{"compound": "ordered inverse spinel Mg2VO4", "space_group": "P4_122", "method": "r²SCAN+U", "remark": "the magnetic order is undecided", "max. atomic moment [Bohr magnetons]": 0.80, "Js [T]": 0.16, "energy of the lowest non-ferromagnetic order relative to the ferromagnetic state [meV per magnetic atom]": 0.0}
{"compound": "MoCr2Si6", "space_group": "C222", "method": "DFT (r2SCAN)", "bulk modulus B0 [GPa]": 215}
{"compound": "WF3", "space_group": "R-3c", "method": "r²SCAN+U+rVV10", "D_calc [g/cm^3]": 7.33, "decomposition energy (negative if stable) [meV/atom]": -42}
{"compound": "ZrTa3N2", "space_group": "P31m", "method": "DFT (r2SCAN)", "calculated VBM–CBM gap [eV]": 0.00}
{"compound": "TlLu6Sc5O18", "space_group": "Pm", "method": "hybrid DFT (HSE06)", "formation energy [eV atom⁻¹]": -3.38}
{"compound": "Y(OH)3", "space_group": "P2_1", "measured": "Y(OH)3 (P63/m): volume 8.59 Å³/atom (diffraction)", "method": "DFT (r2SCAN)", "average volume per atom [A^3/atom]": 8.7}
{"compound": "Mg4TiSiO8", "space_group": "Pmn21", "method": "r²SCANh", "average volume per atom [A^3/atom]": 10.7}
{"compound": "BaPd2Bi2", "space_group": "P4/nmm", "method": "r²SCAN+rVV10", "formation energy [eV atom⁻¹]": -0.70}